DFT results

KGdSeS (space group #160) / r2SCAN+rVV10 / net magnetic moment μ: 0.0 μB/atom
CsNpVI6 (space group #149) / r2SCAN+U+rVV10 / net magnetic moment μ: 0.1 μB/atom
Gd4RuCd (space group #216) / r2SCAN / net magnetic moment μ: 5.0 μB/atom
Rb2KCeCl8 (space group #2) / r2SCAN+rVV10 / net magnetic moment μ: 0.1 μB/atom
Sr2MnScO6 (space group #225) / r2SCAN+U / net magnetic moment μ: 0.4 μB/atom
rock-salt MnN (space group Fm-3m) / r2SCAN / net magnetic moment μ: 0.0 μB/atom
CrMn3 (space group P4/mmm) / r2SCAN / net magnetic moment μ: 0.1 μB/atom
Tl2PaSb2Se6 (space group #12) / r2SCAN+rVV10 / net magnetic moment μ: 0.0 μB/atom
Hf2MnCu (space group #123) / r2SCAN / net magnetic moment μ: 0.5 μB/atom
ZrTiGe (space group #139) / r2SCAN / net magnetic moment μ: 0.0 μB/atom
AuTa2F12 (space group #2) / r2SCAN+rVV10 / net magnetic moment μ: 0.1 μB/atom
LiCdRuF6 (space group #163) / r2SCAN / net magnetic moment μ: 0.1 μB/atom
NH4Fe3(SO4)2(OH)6 (space group #5) / r2SCAN+U+rVV10 / net magnetic moment μ: 0.0 μB/atom
Rb2EuCdBi2 (space group #115) / r2SCAN+rVV10 / net magnetic moment μ: 0.0 μB/atom
KV4O10 (space group #8) / r2SCAN+U / net magnetic moment μ: 0.0 μB/atom
Ba5Sr2Au4 (space group #12) / r2SCAN / net magnetic moment μ: 0.0 μB/atom
Cs2Cu2CrTe4 (space group #12) / r2SCAN+rVV10 / net magnetic moment μ: 0.3 μB/atom
Ba6Sn2NS (space group #225) / r2SCAN+rVV10 / net magnetic moment μ: 0.0 μB/atom
La3MnGaS7 (space group #173) / r2SCAN / net magnetic moment μ: 0.0 μB/atom
ScZrZn3 (space group #63) / r2SCAN / net magnetic moment μ: 0.0 μB/atom
NiPt (space group #51) / r2SCAN / net magnetic moment μ: 0.7 μB/atom [expt.: Ni0.5Pt0.5 (alloy, Fm-3m): saturation moment per atom 0.22 μB (average moment per atom)]
Ba3NiAu (space group #12) / r2SCAN+rVV10 / net magnetic moment μ: 0.0 μB/atom
NaMoO(PO4) (space group C2/c) / r2SCAN+U / net magnetic moment μ: 0.0 μB/atom
NbNiRhIr (space group Pmmm) / r2SCAN / net magnetic moment μ: 0.2 μB/atom
CrFe2Ni9 (space group #123) / r2SCAN / net magnetic moment μ: 1.2 μB/atom
Na5Np3O12 (space group #189) / r2SCAN+U / net magnetic moment μ: 0.1 μB/atom
Sr3Ca5Mn7FeO24 (space group #8) / r2SCAN+U / net magnetic moment μ: 0.2 μB/atom
IrF4 (space group #43) / r2SCAN / net magnetic moment μ: 0.2 μB/atom
Mn6NiGaN2 (space group #225) / r2SCAN / net magnetic moment μ: 2.1 μB/atom
LuScIn (space group #194) / r2SCAN / net magnetic moment μ: 0.3 μB/atom
C28H28N2NiO2S4 (space group #2) / r2SCAN+rVV10 / net magnetic moment μ: 0.0 μB/atom
La6CuAu (space group #139) / r2SCAN / net magnetic moment μ: 0.0 μB/atom